Calculated properties

Crystal & Space group & Case & experiment & Functional & Remark & Result \\
\hline
Li$_2$MgTl & Fm$\bar{3}$m, cubic & zinc incorporated on the thallium sublattice, dopant: Zn, 25% & - & WC & doubtful & electronic density of states near the Fermi level (within about 0.4 eV) 0.347 states/eV per atom \\
BaMnGe & P4/nmm & - & ordered moment = 3.7 μB (for Mn, by neutron diffraction) & PBE & - & electronic density of states near the Fermi level (within about 0.4 eV) 0.865 states/eV per atom; spin polarisation of the electronic states near the Fermi level -28.96 %; maximum spin magnetic moment on a single atom 2.431 Bohr magnetons \\
ZrMoS3Te & P3m1 & Ta substituting for Zr, 1 in 4 & - & PBE+D3(BJ) & - & electronic density of states near the Fermi level (within about 0.4 eV) 0.476 states/eV per atom \\
CoIr$_2$Al$_3$ & P$\bar{3}$m1, trigonal & - & - & SCAN & doubtful & electronic density of states near the Fermi level (within about 0.4 eV) 0.306 states/eV per atom \\
LiFeP & P4/nmm, tetragonal & antimony incorporated on the phosphorus sublattice, sublattice concentration 1/8 & - & rev-vdW-DF2 & doubtful & electronic density of states near the Fermi level (within about 0.4 eV) 0.513 states/eV per atom \\
Ga$_3$AlN$_3$As & P3m1, trigonal & carbon incorporated on the nitrogen sublattice (site 1 of 6), dopant: C, 16.7% & - & PBEsol & - & electronic density of states near the Fermi level (within about 0.4 eV) 0.128 states/eV per atom \\
CoNiGeSi & Pmn2$_1$, orthorhombic & gallium incorporated on the cobalt sublattice, dopant: Ga, 12.5% & - & PBEsol & - & electronic density of states near the Fermi level (within about 0.4 eV) 0.330 states/eV per atom \\
NbSi$_3$C$_4$ & P3m1, trigonal & - & - & PBEsol & - & electronic density of states near the Fermi level (within about 0.4 eV) 0.252 states/eV per atom \\
WTi3C4 & R-3m & - & - & PBE & - & electronic density of states near the Fermi level (within about 0.4 eV) 0.287 states/eV per atom \\
Hf$_3$Nb$_2$CN$_4$ & R$\bar{3}$m, rhombohedral & - & - & r2SCAN & - & electronic density of states near the Fermi level (within about 0.4 eV) 0.330 states/eV per atom \\
Pt$_7$PdGeSi$_7$ & Pm, monoclinic & neutral silicon vacancy (site 4 of 5), periodic cell with 32 atoms & - & SCAN & - & electronic density of states near the Fermi level (within about 0.4 eV) 0.227 states/eV per atom \\
HfNbC$_2$ & R$\bar{3}$m, rhombohedral & titanium incorporated on the niobium sublattice, sublattice concentration 1/7 & - & PBEsol & - & electronic density of states near the Fermi level (within about 0.4 eV) 0.288 states/eV per atom \\
A15 Zr$_3$Au & - & - & - & PBEsol & doubtful: the average over energy may be far from the value at the Fermi level itself, and can even change the other way & electronic density of states near the Fermi level (within about 0.4 eV) 0.960 states/eV per atom \\
Ni$_3$CuAl$_4$ & P4/mmm, tetragonal & lithium incorporated on the nickel sublattice (site 2 of 3), sublattice concentration 1/12 & - & PBEsol & - & electronic density of states near the Fermi level (within about 0.4 eV) 0.308 states/eV per atom \\
CdSnSb$_2$ & R3m, rhombohedral & gallium incorporated on the tin sublattice, sublattice concentration 1/7 & - & PBEsol & - & electronic density of states near the Fermi level (within about 0.4 eV) 0.240 states/eV per atom \\
B2 ruthenium aluminide & - & neutral aluminum vacancy, periodic cell with 32 atoms & - & r2SCAN & - & electronic density of states near the Fermi level (within about 0.4 eV) 0.787 states/eV per atom \\
PbSn & R$\bar{3}$m, rhombohedral & indium incorporated on the lead sublattice, sublattice concentration 1/16 & - & PBE & doubtful: the k-mesh, or the interpolation on it, may be too coarse & electronic density of states near the Fermi level (within about 0.4 eV) 0.639 states/eV per atom \\
hP12-tungsten diboride & - & oxygen incorporated on the boron sublattice (site 3 of 3), dopant: O, 4.17% & - & r2SCAN & - & electronic density of states near the Fermi level (within about 0.4 eV) 0.288 states/eV per atom \\
ScAgGe & P31m, trigonal & aluminum incorporated on the germanium sublattice (next to 6 Ag and 3 Sc), sublattice concentration 1/18 & - & r2SCAN+D3(BJ)-ATM & - & electronic density of states near the Fermi level (within about 0.4 eV) 0.229 states/eV per atom \\
AuAg$_3$ & P6$_3$/mmc, hexagonal & gallium incorporated on the gold sublattice, sublattice concentration 1/6 & - & PBEsol & doubtful & electronic density of states near the Fermi level (within about 0.4 eV) 0.251 states/eV per atom \\
Hf$_2$Zr$_2$N$_3$ & R3m, rhombohedral & neutral nitrogen vacancy (next to 6 Zr), biaxially strained by -0.8% in the (0001) plane (ordered-cell indices), supercell of 28 atoms & - & PBE & doubtful & electronic density of states near the Fermi level (within about 0.4 eV) 0.440 states/eV per atom \\
Hf$_6$ZrN$_7$ & C2/m, monoclinic & - & - & r2SCAN & - & electronic density of states near the Fermi level (within about 0.4 eV) 0.301 states/eV per atom \\
InFeO$_3$ & P6$_3$/mmc, hexagonal & neutral oxygen vacancy (3-fold site), periodic cell with 30 atoms & - & PBE & - & electronic density of states near the Fermi level (within about 0.4 eV) 0.515 states/eV per atom; spin polarisation of the electronic states near the Fermi level -28.91 %; cell spin magnetic moment 19.63 Bohr magnetons; maximum spin magnetic moment on a single atom 3.254 Bohr magnetons \\
MoIr & R-3m & neutral C interstitial, 32-atom cell & - & PBE & - & electronic density of states near the Fermi level (within about 0.4 eV) 0.822 states/eV per atom \\